How well do first-principles methods describe RbSm2CuSe4 (Cmcm)?

Volume: calculated: r2SCAN 27.52 Å³/atom; PBEsol 26.4 Å³/atom; PBE 27.91 Å³/atom; HSE06 27.65 Å³/atom; r²SCAN+rVV10 26.92 Å³/atom | measured: 27.01 Å³/atom (diffraction)